DFT results

rhombohedral Na₃Np₄O₁₂ [R3̄] was studied in r²SCAN+U, where its computed E_g (direct) equals 1.90 eV and its computed electronic band gap E_g with SOC included equals 1.63 eV.
monoclinic Ac₂Cs₃PrSe₆ [C2/m] was studied in HSE06 (remark: 4f levels left out), where its computed E_g (direct) equals 3.17 eV, its computed electronic band gap E_g with SOC included equals 2.83 eV and its computed lowest direct bandgap including spin-orbit interaction equals 3.03 eV.
Within HSE06, rhombohedral Br₈Li₃MgTl₃ [R3̄m] is found to have a computed E_g (direct) of 3.47 eV, a computed electronic band gap E_g with SOC included of 2.49 eV and a computed lowest direct bandgap including spin-orbit interaction of 3.25 eV.
Within HSE06, Sc(H2PO4)3 [R3c] is found to have a computed E_g (direct) of 7.35 eV and a computed electronic band gap E_g with SOC included of 7.35 eV.
C7H6F2 [P21/c] was studied in HSE06, where its computed E_g (direct) equals 5.34 eV and its computed electronic band gap E_g with SOC included equals 5.31 eV.
Within HSE06, SiP2O7 [P21/c] is found to have a computed E_g (direct) of 7.50 eV and a computed electronic band gap E_g with SOC included of 7.50 eV.
orthorhombic CsNp₂S₅ [Immm] was studied in HSE06, where its computed E_g (direct) equals 0.27 eV.
monoclinic ClO₃PuRb [P2₁/m] was studied in HSE06, where its computed E_g (direct) equals 2.81 eV.
Within HSE06, monoclinic AsAtMnO₂ [P2₁/m] is found to have a computed E_g (direct) of 2.88 eV and a computed electronic band gap E_g with SOC included of 2.04 eV.
orthorhombic IO₂Rb₅ [Cmcm] was studied in r²SCAN+rVV10, where its computed E_g (direct) equals 0.88 eV and its computed electronic band gap E_g with SOC included equals 0.85 eV.
Within r²SCAN+rVV10, monoclinic Ag₂BaGeS₃Se [Cm] is found to have a computed E_g (direct) of 1.23 eV.
Within HSE06, alpha-GaLiO₂ is found to have a computed E_g (direct) of 6.12 eV and a computed electronic band gap E_g with SOC included of 5.92 eV. In the lab, GaLiO2 (Pna21) shows a band gap of 5.6 eV (powder, optical band gap). In the lab, GaLiO2 (orthorhombic, Pna21) shows a band gap of 5.6 eV.
Within HSE06, Cs2MnSn3O8 [R3m] is found to have a computed E_g (direct) of 2.13 eV and a computed electronic band gap E_g with SOC included of 2.13 eV.
Within HSE06, tetragonal CdMoNpO₆ [P4₂nm] is found to have a computed E_g (direct) of 2.07 eV.
Cs2ZnMnF6 [Fm-3m] was studied in HSE06, where its computed E_g (direct) equals 5.26 eV.
monoclinic C₁₃H₈Cu₂N₃O₄ [Cc] was studied in HSE06, where its computed E_g (direct) equals 3.20 eV.
Within HSE06, Tl2WBr8 [C2/m] is found to have a computed E_g (direct) of 0.34 eV, a computed electronic band gap E_g with SOC included of 0.24 eV and a computed lowest direct bandgap including spin-orbit interaction of 0.25 eV.
rhombohedral Br₈Na₃Tl₃V [R3̄m] was studied in HSE06, where its computed E_g (direct) equals 3.09 eV and its computed electronic band gap E_g with SOC included equals 2.81 eV.
Within HSE06, orthorhombic ClGaSe [Pmn2₁] is found to have a computed E_g (direct) of 3.88 eV and a computed electronic band gap E_g with SOC included of 3.76 eV.
Li3IrO4 [C2/m] was studied in HSE06, where its computed E_g (direct) equals 2.28 eV.
Within HSE06, monoclinic KO₆Te₂ [C2/m] is found to have a computed E_g (direct) of 2.70 eV, a computed electronic band gap E_g with SOC included of 2.47 eV and a computed lowest direct bandgap including spin-orbit interaction of 2.69 eV.
Within HSE06, orthorhombic OSeSrZn [Cmc2₁] is found to have a computed E_g (direct) of 3.20 eV and a computed electronic band gap E_g with SOC included of 3.15 eV.
CsCaHfF7 [Cmcm] was studied in HSE06, where its computed E_g (direct) equals 8.99 eV, its computed electronic band gap E_g with SOC included equals 8.91 eV and its computed lowest direct bandgap including spin-orbit interaction equals 8.98 eV.
monoclinic K₅O₆Tc [C2/m] was studied in HSE06, where its computed E_g (direct) equals 2.91 eV and its computed electronic band gap E_g with SOC included equals 2.87 eV.
Within HSE06, orthorhombic Ge₂P₆Sr₅ [Pbam] is found to have a computed E_g (direct) of 0.41 eV, a computed electronic band gap E_g with SOC included of 0.30 eV and a computed lowest direct bandgap including spin-orbit interaction of 0.40 eV.
Within HSE06, tetragonal CsI₃Li₂ [P4̄m2] is found to have a computed E_g (direct) of 5.15 eV, a computed electronic band gap E_g with SOC included of 4.82 eV and a computed lowest direct bandgap including spin-orbit interaction of 4.82 eV.
Within HSE06, trigonal BaMoO₆Pa [P3̄1c] is found to have a computed E_g (direct) of 1.63 eV.
hexagonal As₂Ba₃Na₃Sb [P6̄2m] was studied in HSE06, where its computed E_g (direct) equals 1.49 eV, its computed electronic band gap E_g with SOC included equals 1.42 eV and its computed lowest direct bandgap including spin-orbit interaction equals 1.42 eV.
Within r²SCAN+rVV10, C28H26Si2 [P-1] is found to have a computed E_g (direct) of 1.05 eV.
lacunar spinel GaS₈Ti₄ was studied in HSE06, where its computed E_g (direct) equals 1.01 eV.
Within HSE06, tetragonal ordered RbI₀.₂₅Br₀.₇₅ [I4/mmm] is found to have a computed E_g (direct) of 5.21 eV, a computed electronic band gap E_g with SOC included of 4.92 eV and a computed lowest direct bandgap including spin-orbit interaction of 4.92 eV.
orthorhombic H₃NiO₇SY [Pnma] was studied in HSE06, where its computed E_g (direct) equals 5.71 eV.